First-principles data

zinc selenide (R3m) | DFT (PBEsol) | calculated smallest direct gap 1.246 eV; vs measured: ZnSe (F-43m): band gap 2.8 eV (bulk)
Sb4S2TeSeI4 (Pm), +3.6% shear deformation between [010] and [100] | MS2 | calculated smallest direct gap 1.249 eV
Sr2GaSbO6 (Fm-3m), +1% biaxial strain in the (110) plane | HSE06@PBE | calculated smallest direct gap 2.609 eV
BiAsSeTe2, sheet | DFT (PBE) | calculated smallest direct gap 0.896 eV
ordered W0.5Mo0.5S2, sheet, +1.5% in-plane uniaxial strain perpendicular to the shortest lattice vector, other dimensions fixed | GLLB-SC | calculated smallest direct gap 2.364 eV
Sc2InN3 (P-3m1), with the lattice vectors of Sc2GaN3 | GW (G₀W₀@PBE) | calculated smallest direct gap 3.201 eV
ScInO3 (R3c), under biaxial strain of +1.2% in the (0001) plane | DFT (PBEsol) | calculated smallest direct gap 2.795 eV
La3ScO6 (P3m1), with the lattice vectors of La3YO6 | DFT (PBE) | calculated smallest direct gap 3.469 eV
In2GaSb3 (Imm2) | r2SCAN meta-GGA (remark: doubtful: the gap is so narrow that the bands may be crossed or inverted) | calculated smallest direct gap 0.045 eV
cesium hexachloroplatinate (Fm-3m), under uniaxial strain of -0.75% in the [001] direction | HSEsol | calculated smallest direct gap 3.418 eV; vs measured: unstrained Cs2PtCl6 (Fm-3m): optical gap 2.16 eV (powder)
SnSiO4 (Cmmm), at 4 GPa | DFT (PBEsol) | calculated smallest direct gap 2.267 eV
Sr2HfSnO6 (I4/m) | HSE06@PBE | calculated smallest direct gap 6.007 eV
Ga2AlN3 (Cc), -1% biaxial strain in the (001) plane | PBE0@PBE | calculated smallest direct gap 4.341 eV; vs measured: Ga2AlN3 (alloy, P63mc): band gap 4.09 eV (film, photoluminescence peak)
moissanite-6H (silicon carbide), relaxed from P63mc polymorph 2 | GW (G₀W₀@PBE) | calculated smallest direct gap 4.061 eV; vs measured: SiC (cubic, F-43m): smallest direct gap 6.0 eV (300 K)
Ga4Al4P3As5 (Pm), under uniaxial strain of -0.8% in the [010] direction | RPBE | calculated smallest direct gap 1.300 eV
Al4P2AsSb (Pmm2), pressurized to 1.5 GPa | DFT-LDA | calculated smallest direct gap 0.647 eV
Ca2ScPO6 (I4/m) | DFT (PBE) | calculated smallest direct gap 4.175 eV
K5AuAs2 (P63/mmc), under biaxial strain of -0.8% in the (10-10) plane | HSE06@PBE | calculated smallest direct gap 1.112 eV
PbAl2ZrO6 (Imm2) | HSE06@PBE | calculated smallest direct gap 4.585 eV
In3Al3PAs5 (Cm), under uniaxial strain of -1.5% in the [001] direction | HSE06@PBE | calculated smallest direct gap 1.482 eV
NaAgH2S2 (Pccm) | HSE06 hybrid DFT | calculated smallest direct gap 3.152 eV
defect chalcopyrite ZnGa2Se4 (I-4), +3% biaxial strain in the (001) plane, other dimensions held | HSE06@PBE | calculated smallest direct gap 1.990 eV; vs measured: unstrained ZnGa2Se4 (defect chalcopyrite, I-4): band gap 2.2 eV (298 K, approximate)
C40 chromium disilicide, under uniaxial strain of +1% in the [0001] direction | RPBE | calculated smallest direct gap 0.600 eV; vs measured: unstrained CrSi2 (P6222): smallest direct gap 0.67 eV (optical absorption)
Al6P3As2Sb (P3m1) | DFT (PBEsol) | calculated smallest direct gap 0.368 eV
lead titanate (P4mm), under biaxial strain of +2.4% in the (100) plane | HSE06 hybrid DFT | calculated smallest direct gap 3.392 eV
GeSi3 (Pmc21), +4.5% shear strain between [001] and [100] | HSE06 hybrid DFT | calculated smallest direct gap 0.919 eV
Ga2AsBr (P-6m2) | rev-vdW-DF2 | calculated smallest direct gap 0.236 eV
SnGeSTe (R3m) | HSE06@PBE | calculated smallest direct gap 0.732 eV
TiSiC2 (R3m) | DFT (PBE) | calculated smallest direct gap 1.403 eV
silicon pyrophosphate (P63/m) | PBE+D3 | calculated smallest direct gap 5.750 eV
BST50 (Amm2), with the lattice vectors of BaSrHf2O6 | HSE06 hybrid DFT | calculated smallest direct gap 4.222 eV; vs measured: BaSrTi2O6 (alloy, Pm-3m): smallest direct gap 3.96 eV (film, optical transmittance)
Pb2AlTaO6 (P4/mmm) | PBE0 | calculated smallest direct gap 3.270 eV